compound & symmetry & case & method & remark & maximum zone-center phonon frequency (no LO-TO splitting) [cm-1] & observed \\
\hline
AuCuGa$_2$O$_4$ & P$\bar{6}$m2 & with the lattice vectors of AgCuGa$_2$O$_4$ & HSE06 hybrid DFT & without LO-TO splitting & 743 & - \\
Mg$_3$STe$_2$ & P$\bar{3}$m1 & under biaxial strain of +2% in the (10$\bar{1}$0) plane & r2SCAN meta-GGA & without LO-TO splitting & 301 & - \\
Y$_6$MoO$_{12}$ & R$\bar{3}$ & under +3% shear between [11$\bar{2}$0] and [1$\bar{1}$00] & r2SCAN meta-GGA & without LO-TO splitting & 763 & - \\
BaPtAl$_3$ & I4mm & with the lattice vectors of BaPtSi$_3$ & r2SCAN meta-GGA & without LO-TO splitting & 355 & - \\
Cu$_2$CdSiSTe$_2$Se & Cm & under +3.6% shear between [100] and [010] & HSE06 hybrid DFT & without LO-TO splitting & 455 & - \\
Pt$_2$Cu$_5$Ni & I4/mmm & - & GGA-PBEsol & without LO-TO splitting & 262 & - \\
Ca$_2$Zn$_2$AsS$_2$Cl & Imm2 & - & PET-MAD-S 1.6 (machine-learned potential) & without LO-TO splitting & 429 & - \\
Ca$_2$V$_2$O$_7$ & P$\bar{1}$ & - & GGA-PBEsol & without LO-TO splitting & 926 & - \\
Y$_4$InZn & P4/mmm & - & WC & without LO-TO splitting & 159 & - \\
ZrVI$_6$ & P$\bar{3}$1m & under 8 GPa & rVV10 & not the ground state; without LO-TO splitting & 238 & - \\
Tl$_2$CdZnF$_6$ & P4/mmm & under 4 GPa & r2SCAN meta-GGA & without LO-TO splitting & 547 & - \\
Mg2GaSi & Amm2 & -2.25% uniaxial strain along [100] & GGA-PBEsol & without LO-TO splitting & 338 & - \\
InAl3Sb2As2 & R3m & - & r2SCAN meta-GGA & without LO-TO splitting & 368 & - \\
RbSrRhF$_6$ & P312 & - & PET-MAD-S 1.6 (machine-learned potential) & without LO-TO splitting & 513 & - \\
ZnSiAs2 & R3m & at 6 GPa & HSE06 hybrid DFT & without LO-TO splitting & 485 & - \\
W$_2$V$_3$ & Fmmm & with the lattice vectors of Ta$_2$V$_3$ & GGA-PBEsol & without LO-TO splitting & 242 & - \\
MgS & P4$_2$/mnm & - & r2SCAN meta-GGA & without LO-TO splitting & 371 & MgS (Fm-3m): highest zone-centre phonon 240 cm⁻¹ (infrared spectroscopy) \\
TaNbAg & P4/nmm & - & PET-MAD-S 1.6 (machine-learned potential) & without LO-TO splitting & 189 & - \\
BaGaPO & P3m1 & - & MACE-MPA-0 (machine-learned potential) & without LO-TO splitting & 498 & - \\
Cu$_2$TeBr$_6$ & R$\bar{3}$ & uniaxial [1$\bar{1}$00] strain of -2.4% & r²SCAN+D3(BJ) & without LO-TO splitting & 213 & - \\
Na$_3$LuCl$_6$ & R3 & - & GGA-PBEsol & without LO-TO splitting & 267 & - \\
Ti2CuIn & P4/mmm & - & HSE12s & without LO-TO splitting & 274 & - \\
WPt$_2$SSe$_5$ & P3m1 & - & r²SCAN+rVV10 & without LO-TO splitting & 330 & - \\
SnSeS$_4$ & P2/m & - & optB88-vdW & without LO-TO splitting & 326 & - \\